{"formula": "SnHg4Se4Te", "sg": "No. 160", "xc": "r2SCAN+rVV10", "remark": "doubtful: two programs disagree under rVV10", "volume [A^3/atom]": 24.6}
{"formula": "LaRh2Si2N", "sg": "No. 139", "case": "+3% equibiaxial strain in (100)", "xc": "PET-OMAD-S (machine-learned potential)", "volume [A^3/atom]": 15.9}
{"formula": "rhombohedral Sb", "sg": "No. 166", "case": "-3% equibiaxial strain in (10-10)", "xc": "HSE12s", "volume [A^3/atom]": 30.0, "measured": "unstrained Sb (R-3m): volume = 30.21 Å³/atom (299 K, diffraction)"}
{"formula": "Na2LiInI4", "sg": "No. 139", "xc": "WC", "volume [A^3/atom]": 33.4}
{"formula": "Ga6P2AsSb3", "sg": "No. 156", "case": "uniaxially strained by +2.4% along [0001]", "xc": "GAM", "volume [A^3/atom]": 27.1}
{"formula": "LaIrGe3", "sg": "No. 107", "xc": "r2SCAN meta-GGA", "volume [A^3/atom]": 20.0}
{"formula": "InSe", "sg": "No. 2", "xc": "PBEsol+D3(BJ)", "remark": "doubtful: it relaxed to a cell whose proportions differ from the given one's by over 8%", "volume [A^3/atom]": 24.3}
{"formula": "AgCuZn4", "sg": "No. 12", "xc": "PET-OMat-S (machine-learned potential)", "volume [A^3/atom]": 14.6}